1. ZrCl4 [P2/c], at 2 GPa: LDA atomic volume 22.8 Å³/atom [lab value: ZrCl4 (P2/c) at ambient pressure: volume 27.82 Å³/atom (diffraction)]
2. SnZr₃S₈, sheet: HSE06 electron affinity χ 6.20 eV
3. B3N2P [Imm2], +3% shear strain between [001] and [100]: PBE E_strained − E_unstrained 5.829 meV atom⁻¹, σ_shear 7.990 GPa
4. Cd3SnSe3Te [P3m1]: PBEsol heat of formation -0.39 eV/atom
5. β-tungsten silicide: r²SCAN (remark: doubtful: the gap is so narrow that the bands may be crossed or inverted) theoretical bandgap energy 0.13 eV [lab value: WSi2 (hexagonal, P6222): band gap 0.4 eV (film, resistivity vs temperature)]
6. HfNbTi2O8 [C222]: PET-OMat-S (machine-learned potential) modulus of rigidity (Hill average) 39.74 GPa, VRH Young's modulus 110.9 GPa
7. GaSrGeH [P3m1, trigonal], biaxially strained by -1% in the (10-10) plane: PBE E_strained − E_unstrained 1.579 meV atom⁻¹, ⟨σ∥⟩ (tension positive) -1.016 GPa
8. NiFeCl₄ [C2/m, monoclinic]: rev-vdW-DF2 minimum first-shell distance around Cl 2.401 Å, maximum first-shell bond length around chlorine 2.446 Å
9. bismuth sulfide bromide (BiSBr), sheet: PBE conduction-band effective mass 0.14 m_e
10. cesium strontium bromide (CsSrBr₃) [Pnma, orthorhombic], ε = -2.25% along [010], all other strain components zero: PET-OMAD-S (machine-learned potential) E_strained − E_unstrained 2.083 meV atom⁻¹, tension-positive uniaxial stress -0.762 GPa
11. Al₈In₂P₅Sb₅ [Cm, monoclinic], +4.5% [010] uniaxial strain: r²SCAN hole effective mass mh* harmonically averaged over directions 0.365 m_e, E_strained − E_unstrained 14.77 meV atom⁻¹, tension-positive uniaxial stress 4.022 GPa
12. Hf2VSnSe8 [P-3m1], +1.5% shear strain between [11-20] and [1-100]: PBE+D3(BJ) magnetic moment 0.09 μ_B/atom
13. HfNbO4 [P-4m2], +1% uniaxial strain along [001]: PBE D(E) averaged from about 0.2 eV below to about 0.2 eV above EF 0.650 states/eV per atom
14. cubic strontium titanium oxide: GW (G₀W₀@PBE) theoretical minimum direct energy gap 3.627 eV [lab value: smallest direct gap 3.75 eV (cubic perovskite)]
15. cuprous sulfide (Cu₂S) [I4₁/amd, tetragonal], biaxially strained by +0.75% in the (001) plane: PBEsol D(E) averaged from about 0.2 eV below to about 0.2 eV above EF 0.068 states/eV per atom, E_strained − E_unstrained 0.356 meV atom⁻¹, ⟨σ∥⟩ (tension positive) 0.550 GPa
16. ScBN₂ [P-6m2, hexagonal]: rev-vdW-DF2 density ρ 2.452 g/cc, mean nearest-neighbour distance 1.828 Å, lattice parameter a 3.166 Å, c 6.536 Å, average distance from the Sc site to its 3 nearest neighbors 1.828 Å
17. H₂MnFeO₄ [Pmc2₁, orthorhombic], at a pressure of 4 GPa: r²SCAN magnetic moment 0.12 μ_B/atom
18. Cd₄HgTe₅ [I-4, tetragonal], lattice fixed to that of HgZn₄Te₅: PBE hole effective mass mh* harmonically averaged over directions 0.155 m_e
19. Ge₂SiN₄ [I-42d, tetragonal], biaxially strained by +2% in the (001) plane: PBEsol theoretical bandgap energy 2.29 eV
20. NiPdFe₂ [P4/mmm, tetragonal]: EAM (force field) (remark: doubtful: it relaxed to a cell whose proportions differ from the given one's by over 8%) single-crystal elastic constant C44 98.56 GPa, Hill-averaged Poisson ratio 0.359
21. GeSi₇ [Pmm2, orthorhombic], at a pressure of 4 GPa: PBEsol (remark: without LO-TO splitting) maximum zone-center phonon frequency (no LO-TO splitting) 523 1/cm
22. Zn₄CdS₅ [R3m, rhombohedral], ε = +2.25% along [0001], all other strain components zero: PBEsol theoretical bandgap energy 1.39 eV [lab value: Zn4CdS5 (alloy, F-43m): band gap 3.25 eV (film, 190 nm, optical absorption)]
23. InAl₅N₄As₂ [Cm, monoclinic]: PET-OMat-S (machine-learned potential) atomic volume 15.0 Å³/atom
24. Ru₂MoTi [P4/mmm, tetragonal]: PBE atomic volume 14.7 Å³/atom